Computed values

r2SCAN+rVV10 gives the lithium nickel antimonide LiNiSb (F-43m) a bulk modulus B0 of 83 GPa.

r²SCAN gives the lithium gallium selenide LiGaSe2 (Pna2_1) a bulk modulus B0 of 39 GPa.

r²SCAN predicts that the titanium molybdenum telluride TiMoTe (I4/mmm) has a bulk modulus B0 of 106 GPa.

r²SCAN gives cubic AlF3 a bulk modulus B0 of 136 GPa. As measured, AlF3 (R-3c) has a bulk modulus of 53.06 GPa (powder, 295 K, diamond-anvil X-ray diffraction).

r²SCAN gives TaWCN (P-6) a bulk modulus B0 of 328 GPa.

r²SCAN gives the thorium aluminum carbide Th2AlC (P6_3/mmc) a bulk modulus B0 of 73 GPa.

r²SCAN gives intermetallic Re3Ir (P6_3/mmc) a bulk modulus B0 of 386 GPa.

r²SCAN gives Mg3Zn7F20 (Cmmm) a bulk modulus B0 of 113 GPa.

r²SCAN gives Hg2CdZnSeS3 (Cm) a bulk modulus B0 of 61 GPa.

r²SCAN gives CrFeCo4Si2 (P4/mmm) a bulk modulus B0 of 239 GPa.

r²SCAN predicts that KNbO3 (P-1) has a bulk modulus B0 of 46 GPa. In experiments on KNbO3 (orthorhombic, Amm2), the bulk modulus is 143 GPa (300 K, isothermal, Murnaghan fit up to 12 GPa, X-ray diffraction under pressure).

r2SCAN+rVV10 predicts that Cu5Mg9BeAl5Te20 (I-4) has a bulk modulus B0 of 48 GPa.

r²SCAN gives PdAsO4 (P2/m) a bulk modulus B0 of 169 GPa.

r2SCAN+rVV10 gives Sn4TeS3 (Pm) a bulk modulus B0 of 31 GPa.

r²SCAN predicts that GeO2 (Pbcn) has a bulk modulus B0 of 246 GPa. Experiment gives GeO2 (amorphous) a bulk modulus of 23.9 GPa.

GGA-PBEsol gives the magnesium tantalum nitride Mg21Ta10N30 (Cm) a bulk modulus B0 of 187 GPa.